First-principles data

Compound; Symmetry; Method; Result; expt.
Lu₅Sn₃; P6₃/mcm; revPBE+D3; "cell length a 8.658 Å; c lattice constant 6.254 Å"; -
B₆Y; Pm-3m; rVV10; cell length a 4.101 Å; a = 4.102 Å (CaB6 type, single crystal, X-ray diffraction)
KAg2SbS4; I-42m; optB88-vdW; "cell length a 6.918 Å; c lattice constant 8.478 Å"; a = 6.886, c = 8.438 Å (diffraction)
CMgNi₃; Pm-3m; AM05; cell length a 3.770 Å; a = 3.811 Å (295 K, time-of-flight neutron powder diffraction)
CoSn-type PbRh; -; MS2; "cell length a 5.654 Å; c lattice constant 4.448 Å"; a = 5.678, c = 4.428 Å (diffraction)
LaOs4Sb12; Im-3; vdW-DF2; cell length a 9.757 Å; a = 9.309 Å (filled skutterudite, powder X-ray diffraction)
rock-salt BrNa; -; optB88-vdW; cell length a 5.945 Å; a = 5.973 Å (cubic, 298 K, asymmetric X-ray film method)
AgHf; P4/nmm; HSE06+D3; "cell length a 3.380 Å; c lattice constant 6.520 Å"; -
alpha-FeP₄; -; LAK; "cell length a 4.672 Å; lattice constant b 13.772 Å; c lattice constant 7.079 Å; lattice angle β 101.51 degrees"; -
Eu₂Ge₂OS₆Zn; P-42₁m; r2SCAN+D3; "cell length a 9.314 Å; c lattice constant 6.109 Å"; a = 9.397, c = 6.159 Å (powder XRD)
Tb3Fe5O12; Ia-3d; r2SCAN+D3; cell length a 12.345 Å; a = 12.45 Å (garnet)
Ba₂HgS₅; Pnma; LAK; "cell length a 12.359 Å; lattice constant b 8.826 Å; c lattice constant 8.538 Å"; a = 12.19, b = 8.677, c = 8.371 Å (293 K, diffraction, on the paper's own axes)